DFT results

* trigonal ordered Mg0.5Hg0.5S (space group P3m1): DFT (r2SCAN) theoretical band gap 1.16 eV
* brownmillerite Sr2In2O5 (space group Ima2), +1.2% biaxial strain parallel to (100): DFT (r2SCAN) V/N 15.8 Å3/atom; vs experiment: unstrained Sr2In2O5 (Ima2): volume 15.46 Å³/atom (diffraction)
* rhombohedral ordered HgS0.6Se0.2Te0.2 (space group R3m): DFT-PBEsol elastic stiffness c44 11.69 GPa, Poisson's ratio (Voigt–Reuss–Hill average) 0.378, longitudinal sound velocity vl (polycrystalline) 3.026 km/s, shear sound speed (polycrystalline) 1.342 km/s, ΘD (elastic) 149.0 K
* monoclinic ordered Mg0.25Cd0.25Hg0.5Se (space group Pm): hybrid DFT (HSE06) theoretical Eg^dir 1.081 eV
* tetragonal BaYAu2 (space group P4/mmm): DFT (r2SCAN) crystallographic density Dx 9.525 g/cc, average nearest-neighbor distance 3.155 angstrom, a-axis lattice constant 3.753 angstrom, lattice parameter c 7.677 angstrom, ⟨d⟩ from the Y site to its 8 NNs 3.053 angstrom
* cubic Ba4Cu (space group Pm-3m), keeping the Ba4Pt lattice: DFT (r2SCAN) (remark: doubtful) bulk resistivity at room temperature 89.7 μΩ·cm
* tetragonal Zr2TaSi2 (space group P4/mbm): DFT-PBEsol V/N 17.2 Å3/atom
* NiRe2O8 (space group P-3m1), +2% biaxial strain in the (0001) plane: LDA+U V/N 14.7 Å3/atom
* Heusler MnRh2Sn: hybrid DFT (HSE06) V/N 15.3 Å3/atom; vs experiment: volume 15.27 Å³/atom (diffraction)
* monoclinic ordered Si0.25Ge0.75O2 (space group P2/m): PET-MAD-S 1.6 (machine-learned potential) average lattice thermal conductivity at 300 K 35.64 W/m·K, average lattice thermal conductivity of the isotopically pure crystal at 300 K 37.39 W/m·K
* rhombohedral Pb3Sn2S5 (space group R-3m): MACE-MPA-0 (machine-learned potential) V/N 26.3 Å3/atom
* tetragonal FeMn4 (space group I4/m), under 8 GPa pressure: MEAM (force field) V/N 11.7 Å3/atom